DFT results

Compound, Symmetry, System, Method, Remark, Result, experimental value
BaPd₃Ge, Imma, "Si atom occupying a Ge lattice site, 1 in 6", r2SCAN+rVV10, -, density of states within about 0.4 eV of the Fermi energy 0.394 states/eV per atom, -
Cd₃Se₂Te(010) surface, Cc, 7.6 Å film, HISS, -, ionization potential 6.32 eV, -
Sn₃Ge₈C₃, Cm, "neutral Sn monovacancy (site 2 of 3), 42-atom cell, from the pure elements", DFT (r2SCAN), -, ΔEf 1.44 eV, -
Rh2PtIn, P4/mmm, "neutral Pt-on-Rh antisite, 32-atom cell, from the pure elements", r2SCAN+SOC, -, ΔEf -0.19 eV, -
CaSeO3, P21/c, "Sb substituting for Se, 1 in 8", hybrid DFT (HSE06), -, lattice parameter a 6.473 Å; b lattice parameter 6.809 Å; unit cell dimension c 8.225 Å; average bond length at the dopant site (3 nearest neighbors) 1.890 Å; ΔV/V (per-atom volumes) 1.325 %, -
ZrNbZn₆, P4/mmm, -, vdW-DF, -, density of states within about 0.4 eV of the Fermi energy 0.539 states/eV per atom, -
CaPtP(110) surface, Pmc2₁, 11.5 Å film, hybrid DFT (HSE06), -, E_vac − E_CBM 3.45 eV, -
Ca₃Pt₆B₂Si, C2/m, "neutral Ca monovacancy (16-fold site), 36-atom cell", hybrid DFT (HSE06), -, density of states within about 0.4 eV of the Fermi energy 0.260 states/eV per atom, -
Ru₃Pt₂Ni(010) surface, Cm, 4.1 Å film, DFT (PBEsol), -, density of states within about 0.2 eV of the Fermi energy 1.727 states/eV per atom; spin polarisation of the electronic states near the Fermi level -2.72 %; maximum spin magnetic moment on a single atom 0.650 Bohr magnetons, -
In7AlPAs7, Pmm2, "neutral In vacancy (site 5 of 7), 32-atom cell, from the pure elements", hybrid DFT (HSE06), doubtful: it includes the strain energy of another functional's geometry, ΔEf 4.90 eV, -
Fe₂Rh₃Cu(101̄0) surface, P3̄m1, 7.2 Å film, DFT (r2SCAN), doubtful, surface formation energy 2.36 J m-2, -
Al5P3Sb2, Imm2, "(100) surface, 8.1 Å film", DFT (PBEsol), -, E_vac − E_CBM 4.32 eV, -
Rh₂Si, Pnma, -, hybrid DFT (HSE06), -, computed bandgap 0.00 eV, -
Hg₂GeTe₄, C2, -, hybrid DFT (HSE06), -, computed bandgap 0.73 eV, "Hg2GeTe4 (I-4): band gap = 0.4 eV (polycrystal, Goldsmid-Sharp estimate from the measured Seebeck maximum)"
lithium zirconium oxide (Li₂ZrO₃), Cmmm, "(010) face, 19.0 Å film", DFT-LDA, -, ionization potential 6.20 eV, -
Sc4GeCBi, P21/m, "Cd substituting for Bi, 1 in 4", MACE-MPA-0 (machine-learned potential), -, substitutional energy 1.50 eV, -